DFT results

Calculations on Bi on the La site in La2SnI2 (space group No. 166) (substituted fraction x = 1/14) with optPBE-vdW yield a calculated largest energy gap near the Fermi level of 0.399 eV and a calculated highest occupied to lowest unoccupied eigenvalue gap of 0.399 eV. Calculations on BaCuSi2P3 (space group No. 11) with LMBJ yield a calculated largest energy gap near the Fermi level of 1.118 eV and a calculated highest occupied to lowest unoccupied eigenvalue gap of 1.118 eV. Calculations on In2S3 (space group No. 141) with HISS yield a calculated largest energy gap near the Fermi level of 2.537 eV and a calculated highest occupied to lowest unoccupied eigenvalue gap of 2.537 eV. In experiments on it, the band gap is 2.0 eV (beta, tetragonal, single crystal, optical absorption). With hybrid DFT (HSE06), we obtain for Ag substituting for Sn (site 2 of 2) in PbSn4Te5 (space group C2/m) (1 in 12) a calculated largest energy gap near the Fermi level of 0.368 eV and a calculated highest occupied to lowest unoccupied eigenvalue gap of 0.000 eV. With optPBE-vdW, we obtain for As on the S site in a sheet of WSTe (substituted fraction x = 1/12) a calculated largest energy gap near the Fermi level of 0.998 eV and a calculated highest occupied to lowest unoccupied eigenvalue gap of 0.000 eV. Calculations on a neutral O vacancy (2-fold site) in RbIO2F2 (space group No. 29) (24-atom simulation cell) with HISS yield a calculated largest energy gap near the Fermi level of 4.856 eV and a calculated highest occupied to lowest unoccupied eigenvalue gap of 4.856 eV. Calculations on a neutral As-on-Al antisite (site 1 of 3) in GaAlAsSb (space group P1) (36-atom cell) with hybrid DFT (HSE06) yield a calculated largest energy gap near the Fermi level of 0.562 eV and a calculated highest occupied to lowest unoccupied eigenvalue gap of 0.562 eV. Calculations on neutral Ag on the Bi site (site 1 of 2) in LiAgBi2Se4 (space group No. 10) (32-atom simulation cell) with r²SCAN+SOC yield a calculated largest energy gap near the Fermi level of 0.471 eV and a calculated highest occupied to lowest unoccupied eigenvalue gap of 0.000 eV. With hybrid DFT (HSE06), we obtain for an isolated sheet of PtTe2 a calculated largest energy gap near the Fermi level of 1.144 eV and a calculated highest occupied to lowest unoccupied eigenvalue gap of 1.144 eV. Calculations on As on the Sn site (5-fold site) in Sr4Sn4O11 (space group No. 6) (substituted fraction x = 1/8) with DFT (PBEsol) (remark: doubtful) yield a calculated largest energy gap near the Fermi level of 0.814 eV. Calculations on Cu on the Zn site in a sheet of SnZnS2 (substituted fraction x = 1/8) with hybrid DFT (HSE06) yield a calculated largest energy gap near the Fermi level of 1.618 eV, a calculated highest occupied to lowest unoccupied eigenvalue gap of 0.792 eV, a net μ_spin per cell of 1 μ_B and a maximum site-projected spin moment of 0.326 μ_B. With revM11, we obtain for Ca2GeSiN4 (space group I-4) a calculated largest energy gap near the Fermi level of 10.76 eV and a calculated highest occupied to lowest unoccupied eigenvalue gap of 10.76 eV. Calculations on Fe on the Si site in MgSiO3 ilmenite (12.5% Fe substitution) with DFT (r2SCAN) (remark: doubtful: the run may have ended in a false, metastable or unconverged electronic or spin state) yield a calculated largest energy gap near the Fermi level of 2.612 eV and a calculated highest occupied to lowest unoccupied eigenvalue gap of 0.000 eV. In the lab, undoped MgSiO3 (enstatite, Pbca) shows a band gap of 8.8 eV (300 K, normal-incidence specular reflectance). With hybrid DFT (HSE06), we obtain for a neutral O vacancy (next to 1 Co) in Sr4TiCoO8 (space group No. 65) (28-atom simulation cell) (remark: doubtful: the run may have ended in a false, metastable or unconverged electronic or spin state) a calculated largest energy gap near the Fermi level of 2.577 eV, a calculated highest occupied to lowest unoccupied eigenvalue gap of 2.577 eV, a net μ_spin per cell of 2 μ_B and a maximum site-projected spin moment of 1.657 μ_B. With r²SCAN+rVV10, we obtain for a neutral Sc vacancy in Sc2SiO5 (space group I41/amd) (32-atom cell) a calculated largest energy gap near the Fermi level of 2.955 eV and a calculated highest occupied to lowest unoccupied eigenvalue gap of 0.000 eV. Calculations on Se on the C site in Al4CO4 (space group No. 36) (substituted fraction x = 1/6) with hybrid DFT (HSE06) yield a calculated largest energy gap near the Fermi level of 2.905 eV and a calculated highest occupied to lowest unoccupied eigenvalue gap of 1.975 eV. With HSEsol, we obtain for In on the Al site (3-fold site) in YAl3C3 (space group No. 194) (substituted fraction x = 1/18) a calculated largest energy gap near the Fermi level of 0.621 eV and a calculated highest occupied to lowest unoccupied eigenvalue gap of 0.621 eV. Calculations on Sr2SbSnAs (space group No. 2) with HISS yield a calculated largest energy gap near the Fermi level of 0.891 eV and a calculated highest occupied to lowest unoccupied eigenvalue gap of 0.891 eV. Calculations on vanadium on the P site in chalcopyrite-type CuPN2 (substituted fraction x = 1/10) with HSEsol yield a calculated largest energy gap near the Fermi level of 2.176 eV and a calculated highest occupied to lowest unoccupied eigenvalue gap of 2.176 eV. Calculations on BaP3 (space group No. 14) with B3LYP yield a calculated largest energy gap near the Fermi level of 2.553 eV and a calculated highest occupied to lowest unoccupied eigenvalue gap of 2.553 eV. Calculations on a neutral Li-on-Fe antisite (site 3 of 3) in Li4NbFe3O12 (space group P2) (40-atom cell) with HISS (remark: not the ground state; doubtful) yield a calculated largest energy gap near the Fermi level of 1.627 eV. Calculations on BaI2O6 (space group No. 15) with r²SCAN+D4 yield a calculated largest energy gap near the Fermi level of 4.089 eV and a calculated highest occupied to lowest unoccupied eigenvalue gap of 4.089 eV. Calculations on As on the S site (site 2 of 3) in wurtzite-stannite Cu2CdGeS4 (space group No. 31) (substituted fraction x = 1/16) with r²SCAN+D3(BJ)-ATM yield a calculated largest energy gap near the Fermi level of 0.730 eV and a calculated highest occupied to lowest unoccupied eigenvalue gap of 0.000 eV. Experimentally, undoped Cu2CdGeS4 (orthorhombic, Pmn21) has a band gap of 2.05 eV. With hybrid DFT (HSE06), we obtain for In substituting for Ge (site 1 of 3) in a sheet of Ge4SSe3 (1 in 16) (remark: doubtful: the k-mesh, or the interpolation on it, may be too coarse) a calculated largest energy gap near the Fermi level of 0.338 eV, a net μ_spin per cell of 1 μ_B and a maximum site-projected spin moment of 0.235 μ_B. Calculations on a neutral Zn vacancy (site 2 of 4) in Cd2Zn4S3Se3 (space group No. 6) (24-atom simulation cell) with DFT (PBEsol) yield a calculated largest energy gap near the Fermi level of 1.229 eV and a calculated highest occupied to lowest unoccupied eigenvalue gap of 0.000 eV. With hybrid DFT (HSE06), we obtain for Si substituting for Ge in kesterite Cu2ZnGeS4 (space group I-4) (1 in 4) a calculated largest energy gap near the Fermi level of 2.118 eV and a calculated highest occupied to lowest unoccupied eigenvalue gap of 2.118 eV. Experimentally, undoped Cu2ZnGeS4 (I-4) has a band gap of 2.11 eV (10 K, optical transmission). With DFT (PBEsol), we obtain for RbTlC2O6 (space group No. 148) (remark: doubtful) a calculated largest energy gap near the Fermi level of 1.837 eV. Calculations on S on the O site (site 4 of 4) in monoclinic LaTaO4 (substituted fraction x = 1/16) with PBE0 yield a calculated largest energy gap near the Fermi level of 4.476 eV and a calculated highest occupied to lowest unoccupied eigenvalue gap of 4.476 eV. Calculations on Cd6SSe3Te2 (space group No. 6) with hybrid DFT (HSE06) yield a calculated largest energy gap near the Fermi level of 0.909 eV and a calculated highest occupied to lowest unoccupied eigenvalue gap of 0.909 eV. Calculations on Li on the Ge site (site 2 of 3) in SnGeSe2 (space group No. 156) (substituted fraction x = 1/9) with hybrid DFT (HSE06) yield a calculated largest energy gap near the Fermi level of 0.380 eV and a calculated highest occupied to lowest unoccupied eigenvalue gap of 0.000 eV. With hybrid DFT (HSE06), we obtain for Pb on the Sn site in ZnSnF6 (space group No. 148) (substituted fraction x = 1/4) a calculated largest energy gap near the Fermi level of 5.168 eV and a calculated highest occupied to lowest unoccupied eigenvalue gap of 5.168 eV. Calculations on a neutral O vacancy (site 1 of 2) in Ca2VO3 (space group No. 71) (36-atom simulation cell) with hybrid DFT (HSE06) yield a calculated largest energy gap near the Fermi level of 2.835 eV, a calculated highest occupied to lowest unoccupied eigenvalue gap of 2.835 eV, a net μ_spin per cell of 0.000 μ_B and a maximum site-projected spin moment of 2.480 μ_B.